First-principles data

1. TiTaSb (titanium tantalum antimonide) (I4/mmm), +5.4% shear strain between [001] and [110]: rev-vdW-DF2 density of states within about 0.2 eV of the Fermi level 0.640 states/eV per atom, energy relative to the unstrained cell 5.402 meV/atom, shear stress 1.683 GPa
2. FePtNi intermetallic (I4mm): HSE (remark: doubtful: it relaxed to a cell whose proportions differ from the given one's by over 8%) volume 13 Å³/atom
3. LaVO4 (lanthanum vanadium oxide) (C2/c), on the lattice of LaNbO4: HISS theoretical band gap 5.2 eV; vs lab value: unstrained LaVO4 (monoclinic monazite, P21/c): band gap 3.5 eV (powder)
4. Ti3Cu intermetallic (Immm): GGA-PBEsol bulk modulus 128 GPa
5. Cs5CuO2Te (P4/mmm): r²SCAN (remark: doubtful) mean electronic relative permittivity 3.496, long-wavelength refractive index (mean over directions) 1.870
6. Ga5N2P2As (R3m): HSE volume 17 Å³/atom
7. LiInSb (P-3m1): GGA-PBEsol elastic constant C44 21.05 GPa, Poisson's ratio (Hill average) 0.266, longitudinal speed of sound in a polycrystal 3.518 km/s, transverse speed of sound in a polycrystal 1.988 km/s, elastic Debye temperature 219.2 K
8. Cu2AlBSe4 (I-4), -1.5% uniaxial strain along [001]: HSE volume 19 Å³/atom
9. PbGa2Te4 (Cccm): GGA-PBEsol energy of formation -0.3 eV/atom
10. LaSbO4 (I41/a): HSE (remark: doubtful) hole mass (harmonic mean over directions) 1.209 m_e
11. In3Se2S2 (C2/m), -1.5% biaxial strain in the (001) plane: HSE theoretical band gap 0.0 eV
12. AgInSnSe4 (silver indium tin selenide) (I-4): MACE-MPA-0+D3(BJ) (machine-learned potential) highest zone-centre vibration of the computed cell 217.9 cm⁻¹